Calculated properties

When unstrained MgSe (zinc blende, F-43m) is measured, the band gap is 4.05 eV (300 K). When MgSe [R3m] (+1.6% uniaxial strain along [1-100], other dimensions held) is calculated with HSE12, the computed band gap is 3.85 eV.
When FePdNi2B2 [Fmm2, no. 42] is calculated with r2SCAN+rVV10 (remark: not the ground state), the computed band gap is 0.00 eV.
When CrSi2 (P6422) is measured, the band gap is 0.3 eV (approximate value). We ran HSE06 on C40 CrSi2 and found that its computed band gap is 1.38 eV.
We ran HSE06 on ordered ZnSnSe0.5Te1.5 [R3m, no. 160] and found that its computed band gap is 0.00 eV.
When Cu2HgI4 (I-42m) is measured, the band gap is 1.96 eV (film, optical measurement). We ran PBEsol+D3(BJ) on beta-Cu2HgI4 (under uniaxial strain of -3% in the [001] direction) and found that its computed band gap is 0.74 eV.
When RuPdO4 [Cmmm] is calculated with optB86b-vdW, the computed band gap is 0.00 eV.
We ran HSE06 on HgCN2 [P21/c, no. 14] (+1.5% (010) biaxial strain) and found that its computed band gap is 3.28 eV.
When CsRbHgTe [I-4m2, no. 119] is calculated with LDA, the computed band gap is 1.76 eV.
Experiment gives CuAlCl4 (P-42c) an optical gap of 4.3 eV (powder, diffuse reflectance edge). We ran PBEsol on CuAlCl4 [I-4, no. 82] and found that its computed band gap is 2.78 eV.
As measured, BN (hexagonal, P63/mmc) at ambient pressure has a band gap of 5.97 eV (single crystal). We ran GFN1-xTB (tight binding) on h-BN [P63/mmc, no. 194] (at 6 GPa) and found that its computed band gap is 4.04 eV.
We ran SCAN0 on SnSi3 [P-3m1] (at 1.5 GPa) (remark: doubtful) and found that its computed band gap is 1.21 eV.
We ran WC on Ta3ZrW2 [P4/mmm, no. 123] and found that its computed band gap is 0.00 eV.
We ran HSE06 on K2CuIrH6 [P-3m1] (+1% biaxial strain in the (0001) plane) and found that its computed band gap is 3.23 eV.
Experimentally, unstrained InGaO3 (β-Ga2O3 type, C2/m) has a band gap of 3.3 eV (approximate). When InGaO3 [Cmc21, no. 36] (under uniaxial strain of +1.5% in the [100] direction) is calculated with RS-DDH, the computed band gap is 3.92 eV.
We ran SCAN on ordered KLiSe0.5Te0.5 [P4mm, no. 99] and found that its computed band gap is 2.95 eV.
We ran HSE06 on Cs2CaH2F2 [I4/mmm, no. 139] (at 4 GPa) and found that its computed band gap is 4.58 eV.
When NbB (Cmcm) is measured, the band gap is 0 eV (B_f, a metal, no gap). We ran HSE06 on CrB-type NbB [Cmcm, no. 63] and found that its computed band gap is 0.00 eV.
Experimentally, MoRuP (Co2P type, Pnma) has a band gap of 0 eV (a metal, no gap). When MoRuP [P-62m, no. 189] is calculated with vdW-DF, the computed band gap is 0.00 eV.
When LiSrP [P-6m2, no. 187] is calculated with PBE0, the computed band gap is 2.09 eV.
In experiments on HgBi2S4 (C2/m), the band gap is 1.41 eV (powder, diffuse reflectance). We ran LMBJ on grumiplucite (HgBi2S4) and found that its computed band gap is 2.08 eV.
When PdTeSe [Pmn21, no. 31] is calculated with r2SCAN+SOC, the computed band gap is 0.00 eV.
When SrTiF6 [R-3m, no. 166] (-0.75% (0001) biaxial strain) is calculated with r²SCAN, the computed band gap is 4.89 eV.
When Na2AuBi [Cmcm, no. 63] is calculated with HSE06, the computed band gap is 0.68 eV.
We ran HSE06 on Mg3TiIr4 [P4/mmm, no. 123] and found that its computed band gap is 0.00 eV.